{"compound": "Mo₃WTe₈", "space_group": "Imm2, orthorhombic", "method": "PET-OMAD-S (machine-learned potential)", "remark": "doubtful: it includes the strain energy of another functional's geometry", "formation enthalpy [eV atom⁻¹]": -0.2}
{"compound": "Ti₃ZrSi₄", "space_group": "Pm, monoclinic", "method": "PBE", "remark": "doubtful: it includes the strain energy of another functional's geometry", "formation enthalpy [eV atom⁻¹]": -0.8}
{"compound": "ZnGeSe₃", "system": "ultrathin sheet", "method": "r2SCAN", "DOS near EF (about ±0.2 eV) [states/eV per atom]": 0.236}
{"compound": "SnPbSi", "space_group": "Cm", "system": "on the lattice of SnGeSi", "method": "PBE", "mean NN distance [Å]": 2.527, "average of the 4 shortest interatomic distances from the Pb site [Å]": 2.604}
{"compound": "Bi₃Sr₅", "space_group": "P6₃/mcm, hexagonal", "method": "revPBE+D3(BJ)", "DOS near EF (about ±0.4 eV) [states/eV per atom]": 0.311}
{"compound": "P-AuBr", "system": "uniaxial strain ∥ [100]: -4.5%", "method": "PBE+D3(BJ)", "V/N [Å^3/atom]": 27, "experimental value": "unstrained AuBr (P42/ncm): volume = 28.02 Å³/atom (diffraction)"}
{"compound": "PbSnSr₂O₆", "space_group": "Fm3̄m, cubic", "method": "MACE-MPA-0+D3(BJ) (machine-learned potential)", "shear modulus (VRH average) [GPa]": 67.77, "Young's modulus (Voigt–Reuss–Hill average) [GPa]": 174.2, "C11 [GPa]": 265.7, "C12 [GPa]": 69.75, "C44 [GPa]": 52.76, "Poisson's ratio (Hill)": 0.285}
{"compound": "Sn₂S₃Se", "space_group": "Pmc2₁, orthorhombic", "system": "uniaxial strain ∥ [010]: -1%", "method": "HSE06@PBE", "calculated lowest direct bandgap [eV]": 1.506}